Computed values

Mg$_2$GeSiN$_4$ (#7) by HSE06 => total magnetic moment per atom 0.00 μB per atom
MgCuAs (#216) by r2SCAN => atomic volume 16.9 Å³/atom [lab value: MgCuAs (P4/nmm): volume 16.31 Å³/atom (diffraction)]
Cu$_3$AsSe$_2$S$_2$ (#5) by r2SCAN => total magnetic moment per atom 0.00 μB per atom
Mg2BeN2 (I4/mmm) by r2SCAN => ρ 2.68 g/cm^3, energy relative to the most stable decomposition products 139 meV/atom, cohesive energy per atom 4.29 eV/atom
MgVO$_3$ (#63) by G0W0@HSE06 => smallest same-spin direct gap from G0W0 on top of HSE06 5.21 eV, spin splitting of the conduction band edge (HSE06+G0W0) 0.00 eV, G₀W₀(HSE06) fundamental gap 5.20 eV, energy separation between spin-up and spin-down valence band maxima from one-shot GW on HSE06 0.00 eV
Sr$_2$ZnMoO$_6$ (#14) by r2SCAN => E$_f$ -2.60 eV/atom
Mg2VF6 (P42/mnm) by r²SCAN+U (remark: not an altermagnet) => transport spin polarization for the optimal current direction 0.00 %, maximum altermagnetic spin splitting 0.00 eV, mean altermagnetic spin-splitting energy ⟨ΔE⟩ 0.000 eV
Sr$_3$Rh$_2$O$_7$ (#139) by r2SCAN => K$_0$ 150 GPa